First-principles data

At the HSEsol level, Sn2Pb3Se2Te3 (space group Imm2) shows a calculated band gap of 0.2 eV. According to HSE06, Os2B3 (space group P6_3/mmc) has a density of electronic states g(E) within roughly 0.2 eV on either side of the Fermi level of 0.128 states/eV per atom, an arithmetic mean of the Voigt and Reuss shear moduli of 232.2 GPa, a Young's modulus (Voigt–Reuss–Hill average) of 576.3 GPa, an elastic stiffness coefficient c11 of 594.4 GPa, an elastic stiffness coefficient c12 of 216.1 GPa and an elastic stiffness coefficient c33 of 978.5 GPa. According to PBEsol, CrNb4 (space group C2/m) has a lowest q = 0 optical phonon frequency ν_opt (minus sign if imaginary) of 90.01 cm^-1. According to r2SCAN+D3(BJ), Hf2Te3SeCl4 (space group Cm) has a formation enthalpy of -1.4 eV per atom. According to r2SCAN, MgPt4Sc5 (space group P4/mmm) has a mass density of 9.184 g/cc, a nearest-neighbor distance averaged over all atoms of 2.863 Å, a lattice parameter a of 3.398 Å, a unit-cell parameter c of 16.12 Å and a mean distance between the magnesium site and the 14 closest atoms of 3.204 Å. According to EAM (force field), Mo3W2Ta4 (space group P-3m1) has an arithmetic mean of the Voigt and Reuss shear moduli of 99.77 GPa, a Young's modulus (Voigt–Reuss–Hill average) of 261.8 GPa, an elastic stiffness coefficient c11 of 372.8 GPa, an elastic stiffness coefficient c12 of 168.3 GPa, an elastic stiffness coefficient c13 of 158.3 GPa and an elastic stiffness coefficient c33 of 374.9 GPa. According to HSE06, NiGe (space group C2/m) has a cell volume per atom of 13 Å^3/atom. As measured, NiGe (Pnma) has a volume of 13.40 Å³/atom (diffraction). At the MVS level, NbKS2 (space group P-6m2) shows a hole eff. mass (directional harmonic avg.) of 0.518 m_e. At the PBEsol level, Al5Ag2Ti (space group I4/mmm) (fixed TiCo2Al5 cell) shows a density of electronic states g(E) within roughly 0.2 eV on either side of the Fermi level of 0.382 states/eV per atom, an arithmetic mean of the Voigt and Reuss shear moduli of 83.93 GPa, a Young's modulus (Voigt–Reuss–Hill average) of 222.5 GPa, an elastic stiffness coefficient c11 of 309.6 GPa, an elastic stiffness coefficient c12 of 131.6 GPa and an elastic stiffness coefficient c13 of 194.7 GPa. According to PBEsol, CdBaAsF (space group P4/nmm) (uniaxial [001] strain of +1.5%, laterally clamped) (remark: doubtful) has a static dielectric constant ε_0 of 20. At the r2SCAN level, NbMoRuIr5 (space group Pmm2) shows a calculated band gap of 0.0 eV. According to HSE06, Ag2CdGeS3Se (space group Cm) (remark: doubtful: two programs disagree under PBEsol) has a hole eff. mass (directional harmonic avg.) of 0.422 m_e. According to HSE06, La4InGa3O12 (space group P-1) has a formation enthalpy of -2.7 eV per atom. According to CHGNet 0.3.0 (machine-learned potential), Ga4AgCu3Pt8 (space group Immm) (2.5 GPa) has a cell volume per atom of 15 Å^3/atom. According to MACE-MPA-0 (machine-learned potential), Sc2AsS (space group R-3m) has an elastic stiffness coefficient c44 of 77.26 GPa, a ν (Hill average) of 0.208, a longitudinal acoustic velocity (polycrystalline average) of 6.247 km s⁻¹, a transverse acoustic velocity v_T in polycrystalline form of 3.792 km s⁻¹ and a Debye temperature (elastic) of 466.1 K. At the PBEsol level, CoTiY2Si2 (space group P-4m2) shows a cell volume per atom of 18 Å^3/atom.